Calculated properties

Formula & Space group & System & Functional & Remark & Result & observed \\
\hline
TiNbCN & I41md, No. 109 & - & DFT (PBEsol) & - & density of states within about 0.2 eV of the Fermi level 0.343 states/eV per atom; shear modulus (Hill average) 203.9 GPa; Young's modulus (Hill average) 499.4 GPa; elastic constant C11 678.0 GPa; elastic constant C12 128.3 GPa; elastic constant C13 122.6 GPa & TiNbCN (alloy, Fm-3m): Young's modulus 460 GPa (sound velocity) \\
Hf5In3 & Cmmm, No. 65 & V_Hf× (site 1 of 3), supercell of 32 atoms & hybrid DFT (HSE06) & - & density of states within about 0.4 eV of the Fermi level 0.597 states/eV per atom & - \\
ordered SnS1.6Se0.4 & P-3m1, No. 164 & Se_S× (site 1 of 4), 45-atom simulation cell, with respect to the elemental phases & r2SCAN+D3(BJ) & - & defect formation energy 0.25 eV & - \\
Pt2Co5Cu & Cmmm, No. 65 & - & DFT (r2SCAN) & - & energy of formation -0.04 eV per atom & - \\
CdHgZnS3 & P21, No. 4 & In_Hg, substitution level 1/6 & hybrid DFT (HSE06) & - & calculated widest gap near the Fermi level 1.748 eV; calculated gap between filled and empty levels 0.000 eV & - \\
Pt3Ni & P-6m2, No. 187 & Ni_Pt× (next to 12 Pt), 36-atom simulation cell, Pt-rich chemical potentials & DFT (r2SCAN) & doubtful: the run may have ended in a false, metastable or unconverged electronic or spin state & defect formation energy -0.02 eV & - \\
Sn2TiS4TeSe & Cm, No. 8 & - & r2SCAN+rVV10 & - & density of states within about 0.4 eV of the Fermi level 0.177 states/eV per atom & - \\
CoNiCuAl3 & P4mm & - & SOGGA & - & density of states within about 0.2 eV of the Fermi level 0.327 states/eV per atom; spin polarisation near the Fermi level 17.27 %; largest spin moment on one atom 0.390 μB & - \\